formula; space group; system; method; remark; highest optical phonon frequency at Γ [cm^-1]; measured
ordered W0.5Mo0.5Se2; No. 187; -; PET-MAD-S 1.6+D3(BJ) (machine-learned potential); without LO-TO splitting; 355; -
ZrCoAs; No. 216; -; PBE; without LO-TO splitting; 245; -
HfSSe; No. 156; +4.5% strain applied along the [0001] axis; LDA; without LO-TO splitting; 305; -
ZnGa6SiN8; No. 111; -; PET-OMat-S (machine-learned potential); without LO-TO splitting; 779; -
LaTaO4; No. 13; +0.5% strain applied along the [001] axis; PBEsol; without LO-TO splitting; 778; unstrained LaTaO4 (P21/c): highest zone-centre phonon = 832 cm⁻¹ (polycrystal, 97.5% dense, infrared reflectivity fit)
B2 CoFe; Pm-3m; -; PBE; without LO-TO splitting; 253; -
BaCd3Te4; No. 221; -; MACE-MPA-0 (machine-learned potential); without LO-TO splitting; 158; -
CuGaSTe; No. 160; +1% strain applied along the [0001] axis; PBEsol; without LO-TO splitting; 368; -
Mo3Pt; No. 221; -; MACE-MPA-0 (machine-learned potential); without LO-TO splitting; 147; -
HfN; No. 225; at the lattice parameters of TiN; rev-vdW-DF2; without LO-TO splitting; 703; -
ZrTiO4; Cmmm; -0.8% biaxial strain in the (100) plane; PBE; without LO-TO splitting; 774; unstrained ZrTiO4 (zirconium titanate, Zr/Ti disordered, Pbcn): highest zone-centre phonon = 790 cm⁻¹ (powder, Raman spectroscopy)
Ba2InPO6; P4/mmm; -; PET-OMat-S (machine-learned potential); without LO-TO splitting; 999; -
GaBP2; P3m1; +0.8% biaxial strain in the (0001) plane; PBE+D3(BJ); without LO-TO splitting; 709; -
FeNi2TeO6; R3; -; MACE-MPA-0 (machine-learned potential); without LO-TO splitting; 654; -
ordered CdS0.5Se0.5; No. 187; (0001) in-plane biaxial strain of -1.2%; r2SCAN; without LO-TO splitting; 224; -
L12 Pd3Sn; No. 221; +1% strain applied along the [111] axis; MACE-MPA-0+D3(BJ) (machine-learned potential); without LO-TO splitting; 211; -
1T-HfSe2; P-3m1; +3% biaxial strain in the (0001) plane; CHGNet 0.3.0+D3(BJ) (machine-learned potential); without LO-TO splitting; 208; -
AgTl; No. 123; -; r2SCAN; "doubtful: it relaxed to a cell whose proportions differ from the given one's by over 8%; without LO-TO splitting"; 86; -
GaAlN2; P3m1; -1% biaxial strain in the (0001) plane; PBEsol; without LO-TO splitting; 708; -
CoCu; No. 194; -; PBEsol; without LO-TO splitting; 282; -
InGaPSb; No. 160; at the lattice parameters of InGaAsSb; PET-OMat-S (machine-learned potential); without LO-TO splitting; 293; -
moncheite (PtTe2); -; (10-10) in-plane biaxial strain of +2%; PBE+D3(BJ); without LO-TO splitting; 169; -
GeSi5; No. 119; (001) in-plane biaxial strain of -1.5%; Tersoff (force field); without LO-TO splitting; 537; -
MnFePtNi; P4mm; -; PBEsol; without LO-TO splitting; 266; -
ordered FeSe0.75Te0.25; No. 25; -; SevenNet-l3i5 (machine-learned potential); without LO-TO splitting; 333; -
Cd7S3Se2Te2; No. 44; -; Stillinger-Weber (force field); without LO-TO splitting; 364; -
In2Al5P7; No. 119; -; GFN1-xTB (tight binding); without LO-TO splitting; 397; -
Ta2NbN3; No. 155; (10-10) in-plane biaxial strain of +1.6%; r2SCAN; without LO-TO splitting; 577; -
ordered In0.5Al1.5O3; No. 148; -; PBE; without LO-TO splitting; 744; -
BiSbSTe2; R3m; -; PBE+D3(BJ); without LO-TO splitting; 196; -
MgHg2S2Se; No. 156; -; PET-OMAD-S (machine-learned potential); without LO-TO splitting; 343; -
ZrTiCo2Bi2; No. 115; at the lattice parameters of ZrTiCo2Sb2; r2SCAN; without LO-TO splitting; 276; -